DFT results

L12 Fe3Ga (Pm-3m), -0.75% uniaxial strain along [111] | WC | density of states within about 0.2 eV of the Fermi level 0.602 states/eV per atom | mean Fermi velocity 2.830 10⁵ m/s | spin polarisation near the Fermi level 4.04 % | largest spin moment on one atom 2.211 μB; vs experiment: unstrained Fe3Ga (Fm-3m): ordered moment = 1.7 μB (for Fe)
Co5PdAl6 (Cmmm), +0.5% uniaxial strain along [010] | PBEsol | magnetic moment 0.11 μB per atom